Simulation summary

r2SCANh gives Na2CoAlO4 (P2/m) a mean atomic volume of 9 Å³ per atom.
r2SCAN+rVV10 gives Mn3As2 (Ibam) a mean atomic volume of 20 Å³ per atom.
r2SCAN+rVV10 predicts that BiSbSe4 (C2/m) has a mean atomic volume of 30 Å³ per atom.
r2SCAN predicts that Ti3RuGa2Ge3 (P63/mcm) has a mean atomic volume of 16 Å³ per atom.
r2SCAN+rVV10 predicts that CrFe3As3 (C2/m) has a mean atomic volume of 15 Å³ per atom.
r2SCAN gives Al3O4 (P1) a mean atomic volume of 9 Å³ per atom.
r2SCAN+U+rVV10 predicts that ZnNiSb2O5 (P21/c) has a mean atomic volume of 15 Å³ per atom.
Experiment gives SnO2 (P42/mnm) a volume of 11.92 Å³/atom (diffraction). r2SCAN predicts that SnO2 (I4/m) has a mean atomic volume of 15 Å³ per atom.